Simulation summary

formula & symmetry & case & method & remark & result & lab value \\
\hline
Fe1 Sb1 Ta1 & P6$_3$mc, no. 186 & - & SCAN+rVV10 & - & electron effective mass 1.21 m_e & - \\
Cd1 Cs2 S2 & Ibam, no. 72 & - & DFT (PBEsol) & - & formation energy -1.04 eV/atom & - \\
fcc copper & - & +3% [001] uniaxial strain, lateral dimensions fixed & PET-OMat-S (machine-learned potential) & - & energy relative to the unstrained cell 5.578 meV/atom; uniaxial stress, positive in tension 4.884 GPa & - \\
C$_6$H$_2$B$_2$Br$_2$Se$_4$ & P$\bar{1}$, no. 2 & using the C$_6$H$_2$B$_2$Cl$_2$Se$_4$ cell parameters & HSE06+D3(BJ) & - & calculated band gap 3.82 eV & - \\
Ca1 Cu1 Te2 & P4/mmm, no. 123 & - & MACE-MPA-0 (machine-learned potential) & - & elastic constant C44 4.65 GPa; Poisson's ratio (Hill average) 0.364 & - \\
ilmenite cadmium metastannate & R$\bar{3}$, no. 148 & - & hybrid DFT (HSE06) & - & calculated band gap 2.83 eV & band gap = 3.07 eV (ilmenite) \\
GaAl3As4 & R3m & -3% biaxial strain in the (0001) plane & DFT (PBEsol) & - & volume 21.9 Å³/atom & - \\
Fr2TeCl6 & Fm-3m & +0.8% biaxial strain in the (110) plane & DFT (PBEsol) & - & calculated smallest direct gap 2.827 eV & - \\
magnesium dicarbide & P4$_2$/mnm, no. 136 & (001)-plane biaxial strain: +0.8% & hybrid DFT (HSE06) & - & onset of strong absorption (10 per μm) 5.814 eV; reflectance at 589 nm 11.39 %; refractive index at 589 nm 2.019; extinction coefficient at 589 nm 0.000; refractive index at 193 nm 2.871; extinction coefficient at 193 nm 1.181 & - \\
Mn1 N2 O2 & P$\bar{3}$m1, no. 164 & - & r2SCAN+rVV10 & doubtful & electron effective mass 1.58 m_e & - \\
Co7 La3 Pd2 & R$\bar{3}$m, no. 166 & using the La$_3$Ir$_7$Pd$_2$ cell parameters & DFT-LDA & - & density of states within about 0.4 eV of the Fermi level 1.468 states/eV per atom; spin polarisation near the Fermi level -62.12 %; largest spin moment on one atom 1.318 μB & - \\
CrB-type yttrium monosilicide & - & shear strain of +0.75% between the [001] and [010] directions & DFT (r2SCAN) & - & density of states within about 0.2 eV of the Fermi level 0.480 states/eV per atom; mean Fermi velocity 4.712 10⁵ m/s; energy relative to the unstrained cell 0.210 meV/atom; shear stress 0.402 GPa & - \\
Cs2 I5 In1 & P4/mmm, no. 123 & - & DFT (r2SCAN) & - & electron effective mass 0.43 m_e & - \\
Al1 Bi1 O3 & C2/m, no. 12 & (001)-plane biaxial strain: +1% & DFT (r2SCAN) & - & calculated smallest direct gap 3.389 eV & - \\
CsCuAs & C2/m & - & DFT (PBEsol) & - & lowest optical phonon at the zone centre (negative if imaginary) 33.53 cm⁻¹ & - \\
Au2 Ni1 Pd4 Pt1 & I4/mmm, no. 139 & - & PET-OMat-S (machine-learned potential) & - & elastic constant C44 65.03 GPa; Poisson's ratio (Hill average) 0.381; longitudinal speed of sound in a polycrystal 3.937 km/s; transverse speed of sound in a polycrystal 1.727 km/s; elastic Debye temperature 233.0 K & - \\
Hg2 Se1 Te1 & I2$_1$2$_1$2$_1$, no. 24 & - & SCAN+rVV10 & doubtful: it includes the strain energy of another functional's geometry & formation energy -0.15 eV/atom & - \\
S3 Sb4 Se2 Te1 & P3m1, no. 156 & -0.75% [1$\bar{1}$00] uniaxial strain & GW (G0W0@HSE06) & - & calculated band gap 0.76 eV & - \\
Au9 Cu2 Mn1 & P4/mmm, no. 123 & under 10 GPa pressure & DFT (r2SCAN) & - & volume 15.5 Å³/atom & - \\
L12 Fe$_3$Ga & Pm$\bar{3}$m, no. 221 & +0.75% [111] uniaxial strain & optPBE-vdW & - & volume 12.3 Å³/atom & unstrained Fe3Ga (Pm-3m): volume = 12.67 Å³/atom (diffraction) \\
CaAgAsS4 & I-4 & I-4 order with 78% unlike pairs & DFT (r2SCAN) & - & volume 26.4 Å³/atom & - \\
Ta5Nb3 & P4/mmm & +1.5% biaxial strain in the (001) plane & DFT (PBEsol) & - & calculated band gap 0.00 eV & - \\
Al3 B2 Sb5 & I$\bar{4}$m2, no. 119 & - & hybrid DFT (HSE06) & - & calculated smallest direct gap 0.761 eV; hole mass (harmonic mean over directions) 0.203 m_e & - \\
Pb2Bi2S5 & P-3m1 & P-3m1 order with 0% unlike pairs & hybrid DFT (HSE06) & - & calculated band gap 0.00 eV & - \\
Ag2CoSnS4 & I-4 & +1% biaxial strain in the (001) plane & AK13 & - & calculated band gap 1.38 eV & - \\
Ir1 Te4 Zr1 & P2/m, no. 10 & - & r2SCAN+rVV10 & - & density 7.795 g/cm³; mean distance to the nearest neighbour 2.736 Å; lattice constant a 6.279 Å; lattice constant b 3.896 Å; lattice constant c 6.920 Å; β of the conventional cell 92.50 ° & - \\
Ba1 Li2 S1 Se2 Sn1 Te1 & Cm, no. 8 & - & TASK & - & hole mass (harmonic mean over directions) 0.923 m_e & - \\
lithium orthoantimonate & I4/mmm, no. 139 & - & PET-OMat-S (machine-learned potential) & - & volume 9.6 Å³/atom & Li3SbO4 (P2/c): volume = 9.49 Å³/atom (293 K, diffraction) \\
Mg2 Se3 Te2 Zn3 & R3m, no. 160 & under 1 GPa pressure & r2SCAN+D3(BJ) & - & calculated smallest direct gap 1.004 eV & - \\
Cu4AgAl & C2/m & - & PET-OMAD-S (machine-learned potential) & - & volume 12.7 Å³/atom & - \\
Au1 Pd1 Sn1 & R3m, no. 160 & - & PBEsol+DMFT & - & largest lasting moment of a d shell in the paramagnet 0.018 μB; largest instantaneous moment of a d shell 0.668 μB; mass enhancement of the quasiparticles 1.009 & - \\
Bi1 Ge1 Se2 Y4 & Imma, no. 74 & under 1 GPa pressure & WC & - & calculated band gap 0.00 eV & - \\